Computed values

crystal, symmetry, case, theory, remark, volume per atom [Å³ per atom], experimental value
Si2C3, I-4m2, -, GFN1-xTB (tight binding), -, 10.0, -
GeSi5, P3m1, +2% biaxial strain in the (0001) plane, PET-OMAD-S (machine-learned potential), -, 21.1, -
WMoS3Te, P3m1, -, PBE+D3(BJ), -, 18.8, -
wurtzite AlN, P63mc, -0.75% biaxial strain in the (0001) plane, PET-OMAD-S+D3(BJ) (machine-learned potential), -, 10.2, unstrained AlN (P63mc): volume 10.43 Å³/atom (diffraction)
Te2MoO9, No. 164, -, PBEsol, -, 13.5, -
ThCr2Si2-type BaRu2As2, -, -, PBE, -, 21.8, -
HfTa2Nb4N7, No. 8, +1% biaxial strain in the (001) plane, PBE, -, 11.1, -
ordered Ga0.125Al0.875As, No. 12, -1.5% uniaxial strain along [100], PET-OMAD-S (machine-learned potential), -, 18.1, -
anatase TiO2, -, -, PET-OMAD-S (machine-learned potential), -, 11.3, "volume 11.37 Å³/atom (298 K, diffraction)"
Ir2NiCuAl4, No. 65, +2.4% uniaxial strain along [010], LDA, -, 12.6, -
NaCuSe, No. 129, +0.8% biaxial strain in the (110) plane, PBE, -, 19.5, unstrained NaCuSe (P4/nmm): volume 19.11 Å³/atom (diffraction)
ErP, No. 225, -, TPSS, not the ground state, 22.0, -